Computed values

[r²SCAN] Cd2STe (Pmn21), at 0.5 GPa: volume = 29.6 Å³/atom
[vdW-DF2] SiC (I212121, #24): volume = 11.7 Å³/atom; vs measured: SiC (R3m): volume = 10.33 Å³/atom (diffraction)
[HSE] SnGa2CdAs4 (I-42m, #121): volume = 25.6 Å³/atom
[LDA] AlTiRu (I4mm, #107) (remark: doubtful): volume = 14.2 Å³/atom